Simulation summary

Within DFT-PBEsol, Ti2Nb2MoNi (space group P4mm, tetragonal) (-1.5% biaxial strain in the (110) plane) is found to have an average volume per atom of 15.3 Å3/atom.
In4Al3Sb4As3 (space group Imm2, orthorhombic) was studied in DFT-r2SCAN, where its formation energy equals -0.31 eV per atom.
WMn2InB4 (space group Pmmm) was studied in BEEF-vdW, where its net magnetization equals 0.38 μ_B/atom.
LiScRhPt (space group F-43m, cubic) was studied in DFT-PBEsol, where its elastic stiffness constant C44 equals 60.61 GPa, its ν_H equals 0.349, its v_L (polycrystal) equals 4.434 km/s, its transverse wave speed c_T in a polycrystalline solid equals 2.135 km/s and its θ_D from the mean sound velocity equals 292.4 K.
K3BrI2 (space group Imm2) was studied in MS-PBEl, where its average volume per atom equals 62.4 Å3/atom.
Within DFT-PBEsol, HfCrCN (space group P3m1, trigonal) (remark: not the ground state) is found to have an average volume per atom of 10.4 Å3/atom.
Sc2Rh4TlAl (space group P4/mmm, tetragonal) was studied in vdW-DF3-opt1, where its formation energy equals -0.86 eV per atom.
Within DFT (LDA), Sc5AsO4 (space group Immm) (remark: doubtful: it includes the strain energy of another functional's geometry) is found to have a formation energy of -2.76 eV per atom.
Ta2W3Mo2 (space group R-3m, rhombohedral) was studied in DFT-HSE06, where its computed band gap equals 0.00 eV.
InGa4Sb5 (space group Cm) was studied in MACE-MPA-0 (machine-learned potential), where its minimum optical phonon frequency ω_min at the Γ point (imaginary modes negative) equals 46.06 cm-1.
Sc5GeTe4 (space group I4/m, tetragonal) was studied in PET-MAD-S 1.6 (machine-learned potential), where its average volume per atom equals 24.7 Å3/atom.
hexagonal tungsten mononitride (space group P-6m2, hexagonal) (+4.5% shear strain between [0001] and [1-100]) was studied in HSE03, where its computed band gap equals 0.00 eV.
Within DFT-PBEsol, NbRuCo2 (space group I4/mmm, tetragonal) is found to have an average volume per atom of 12.5 Å3/atom.
Within HSE06+D3, β-acetonitrile (MeCN) (space group Cmc2_1, orthorhombic) (+3% uniaxial strain along [010]) is found to have a computed lowest direct band-gap energy E_dir of 8.392 eV, an E(ε) − E(0) of 0.071 meV/atom and an axial stress under uniaxial loading (tensile positive) of 0.366 GPa.
Within DFT-PBEsol, hexagonal zinc telluride (space group P6_3mc, hexagonal) is found to have a hole effective mass (harmonic mean over directions) of 0.228 m₀. Measurements on ZnTe (F-43m) find a hole mass of 0.6 m_e (300 K).
Ta2Ni2GeSi (space group Pmc2_1, orthorhombic) was studied in DFT-PBEsol, where its DOS near E_F (about ±0.4 eV) equals 0.556 states/eV per atom.
Within MACE-MPA-0 (machine-learned potential), Ti5Ta4Ir (space group P4/mmm, tetragonal) is found to have an average volume per atom of 17.0 Å3/atom.
Within DFT-PBEsol, Sr2SiTeSe3 (space group P2_1/m, monoclinic) is found to have a m_e* of 0.50 m₀.
FePt3 (space group I4/mmm, tetragonal) (+1.5% biaxial strain in the (001) plane) was studied in EAM (force field), where its average volume per atom equals 14.0 Å3/atom. When unstrained FePt3 (Pm-3m) is measured, the volume is 14.42 Å³/atom (diffraction).
Ir3AgCu4 (space group Pmm2, orthorhombic) was studied in DFT-PBEsol, where its volumetric mass density equals 14.73 g cm⁻³, its mean nearest-neighbour (NN) spacing equals 2.559 Å, its unit cell dimension a equals 2.672 Å, its unit cell dimension b equals 7.547 Å, its c equals 5.247 Å and its avg. NN distance at the Ir site (12 neighbors) equals 2.655 Å.
Hf2TiWC4 (space group C2/m, monoclinic) was studied in LDA (VWN), where its DOS near E_F (about ±0.2 eV) equals 0.313 states/eV per atom.
RhPdAs (space group P4/nmm) was studied in DFT-PBEsol, where its average volume per atom equals 15.2 Å3/atom.
Pd6NiAu (space group P4/mmm, tetragonal) (spins alternating (001) planes) was studied in DFT-r2SCAN, where its unit cell dimension a equals 3.917 Å, its c equals 7.744 Å, its volumetric mass density equals 12.50 g cm⁻³ and its mean nearest-neighbour (NN) spacing equals 2.706 Å.
Within DFT-r2SCAN, SrCu2O2 (space group I4_1/amd, tetragonal) is found to have an average volume per atom of 14.7 Å3/atom.
CsRb2MnO4 (space group I-42m, tetragonal) (at 1.5 GPa) was studied in ωB97X, where its net magnetization equals 0.25 μ_B/atom.
HfCuF6 (space group R-3, rhombohedral) was studied in DFT-PBEsol, where its DOS near E_F (about ±0.2 eV) equals 0.556 states/eV per atom, its spin polarization P close to the Fermi level equals -100 % and its largest single-site spin moment (m_max) equals 0.779 μ_B.
Within EAM (force field), CoPdNi6 (space group P-6m2) is found to have a minimum optical phonon frequency ω_min at the Γ point (imaginary modes negative) of 110.6 cm-1.
Within DFT-HSE06, CuSnSb (space group P3m1, trigonal) is found to have a DOS near E_F (about ±0.2 eV) of 0.352 states/eV per atom and a ⟨v_F⟩ of 12.06 10⁵ m/s.
Within LAK, LaRu3Ni2 (space group P6/mmm, hexagonal) (remark: doubtful: it includes the strain energy of another functional's geometry) is found to have a formation energy of -0.01 eV per atom.
Si2H2Cl4 (space group P2_1/c, monoclinic) (+1% uniaxial strain along [001]) was studied in DFT (LDA) (remark: doubtful), where its hole effective mass (harmonic mean over directions) equals 6.577 m₀.
Within DFT (LDA), RbTlCu2H4 (space group F-43m) is found to have an average volume per atom of 13.1 Å3/atom.
MgZn2Se2Te (space group P3m1, trigonal) was studied in DFT (LDA) (remark: doubtful: it includes the strain energy of another functional's geometry), where its formation energy equals -0.69 eV per atom.